Q: What does r2SCAN meta-GGA give for AlAu2Mg (P4/mmm)?
A: The calculated bandgap is 0.0 eV.

Q: What does HSE06 hybrid DFT give for WZ GaAs (+1.5% biaxial strain in the (11-20) plane)?
A: The calculated bandgap is 1.0 eV.
In experiments on unstrained GaAs (zincblende, F-43m), the band gap is 1.43 eV.

Task: estimate the r2SCAN meta-GGA result for 8H-SiC (P63mc) (at 6 GPa).
Answer: static dielectric constant ε_0 10
In experiments on SiC (4H, P63mc) at ambient pressure, the static permittivity is 9.7 (300 K).

Task: estimate the r²SCAN+SOC result for GaCu2Zr (P63/mmc) (on the lattice of ZrCu2Sn).
Answer: density of states N(E) averaged over approximately E_F ± 0.2 eV 0.499 states/eV per atom

Q: What does HSE06 hybrid DFT give for SnAgBa (P-6m2)?
A: The V/N is 31 Å³ per atom.

Task: estimate the DFT (PBEsol) result for Au2Ca2AsSb (P3m1).
Answer: c33 46.31 GPa, c44 32.42 GPa, VRH Poisson's ratio 0.278, longitudinal acoustic velocity (polycrystalline average) 3.455 km s⁻¹, S-wave velocity of the polycrystalline material 1.917 km s⁻¹ and Debye temperature (elastic) 224.4 K

Q: What does HSE06+D3(BJ) give for AuO2F6 (P-1)?
A: The calculated bandgap is 2.0 eV.

Task: estimate the r²SCAN+SOC result for GaInAsSb (P4mm) (+1.5% biaxial strain in the (001) plane).
Answer: density of states N(E) averaged over approximately E_F ± 0.2 eV 0.348 states/eV per atom, average electron speed at the Fermi level 8.221 10⁵ m/s, ΔE vs. the undeformed cell 3.572 meV atom⁻¹ and half-trace of the in-plane stress tensor (compression negative) 1.473 GPa

Q: What does vdW-DF-cx give for Ti4Ag (I4/mmm) (on the lattice of AgAl4)?
A: The calculated bandgap is 0.0 eV.

Q: What does DFT (PBEsol) give for Zn3Ni (I4/mmm)?
A: The phonon resistivity ρ_ph perpendicular to c at room temperature is 7.509 μΩ·cm, the c-axis resistivity due to electron-phonon scattering at room temperature is 12.09 μΩ·cm, the e-ph coupling constant is 0.288 and the conduction-electron mean free path at room temperature is 12.78 nm.

Task: estimate the HSE06 hybrid DFT result for CdSiPAs (I212121).
Answer: calculated bandgap 1.9 eV

Task: estimate the r2SCAN meta-GGA result for Ru2Ir (I4/mmm).
Answer: electron-phonon resistivity at 300 K 9 μΩ·cm

Task: estimate the WC result for InLaF6 (Fm-3m).
Answer: lowest Γ-point phonon frequency excluding acoustic modes (imaginary reported as negative) 25.50 cm^-1

Q: What does HSE06 hybrid DFT give for SnRbSb (P3m1)?
A: The calculated minimum vertical band gap is 0.537 eV.

Q: What does HSEsol give for Ag2AuIn (R3m) (on the lattice of Ag2ZnIn)?
A: The density of states N(E) averaged over approximately E_F ± 0.2 eV is 0.263 states/eV per atom.

Task: estimate the r2SCAN meta-GGA result for AuPt (P63/mmc).
Answer: basal-plane ρλ 7.321 10⁻¹⁶ Ω m² and ρ_0 × λ (∥ c) 12.53 10⁻¹⁶ Ω m²

Q: What does r²SCAN+D3(BJ) give for Zn6S2SeTe3 (P3m1)?
A: The calculated minimum vertical band gap is 0.813 eV.

Task: estimate the DFT (PBEsol) result for Sc2Te (I4/mmm) (-1.5% biaxial strain in the (001) plane).
Answer: density of states N(E) averaged over approximately E_F ± 0.2 eV 0.868 states/eV per atom, ΔE vs. the undeformed cell 4.199 meV atom⁻¹ and half-trace of the in-plane stress tensor (compression negative) -2.205 GPa

Q: What does rVV10+SOC give for CuNi5 (P4/mmm)?
A: The density of states N(E) averaged over approximately E_F ± 0.2 eV is 1.450 states/eV per atom, the largest single-site spin moment (m_max) is 0.649 μ_B and the maximum absolute local orbital moment is 0.046 μ_B.

Q: What does PET-OMAD-S+D3(BJ) (machine-learned potential) give for Li2MgZrSe4 (P2/m)?
A: The ΔE_f is -1.3 eV/atom.

Q: What does DFT (PBEsol) give for Ga4Cd (C2/m)?
A: The lowest Γ-point phonon frequency excluding acoustic modes (imaginary reported as negative) is 35.66 cm^-1.

Q: What does vdW-DF2 give for Cd3Mg2SSe4 (R3m)?
A: The hole effective mass (harmonic mean over directions) is 0.283 mₑ.

Task: estimate the DFT (PBEsol) result for CsGaS2 (R-3m) (on the lattice of CsScS2).
Answer: static dielectric constant ε_0 24

Q: What does MACE-MPA-0 (machine-learned potential) give for Al2Ga2N3As (Cmm2)?
A: The lowest Γ-point phonon frequency excluding acoustic modes (imaginary reported as negative) is 109.3 cm^-1.

Q: What does HSE06 hybrid DFT give for Al2PSb (C2/m) (on the lattice of Ga2PSb)?
A: The lowest Γ-point phonon frequency excluding acoustic modes (imaginary reported as negative) is 85.58 cm^-1.

Task: estimate the DFT (PBEsol) result for MnRh (Pm-3m) (+2.4% biaxial strain in the (110) plane, other dimensions held) (remark: without LO-TO splitting).
Answer: maximum zone-center phonon frequency (no LO-TO splitting) 217 cm^-1

Q: What does DFT (PBEsol) give for BiMgS2I (C2/m)?
A: The ΔE_f is -0.9 eV/atom.

Task: estimate the DFT (PBEsol) result for PtPd5 (Cmmm).
Answer: compression modulus 219 GPa

Task: estimate the r²SCAN+D3(BJ) result for anatase-type ZrO2.
Answer: V/N 14 Å³ per atom
When ZrO2 (P21/c) is measured, the volume is 11.73 Å³/atom (298 K, diffraction).

Q: What does DFT (PBEsol) give for Si (Ia-3) (remark: metallic, and in good metals electrons carry most of the heat; the lattice part leaves out scattering by electrons, so may be too high)?
A: The lowest Γ-point phonon frequency excluding acoustic modes (imaginary reported as negative) is 149.4 cm^-1, the average κ_L at room temperature is 14.49 W/m·K and the isotropic average of the lattice thermal conductivity tensor at room temperature in the absence of isotopic disorder is 14.71 W/m·K.
When it is measured, the thermal conductivity is 20 W/(m K) (polycrystal, 300 K, measured total).

Task: estimate the r2SCAN meta-GGA result for Pb2Zn4S5Se (R3m).
Answer: hole effective mass (harmonic mean over directions) 0.529 mₑ

Q: What does r²SCAN+D3(BJ) give for CIN (R3m) (at 3 GPa)?
A: The lowest Γ-point phonon frequency excluding acoustic modes (imaginary reported as negative) is 170.4 cm^-1.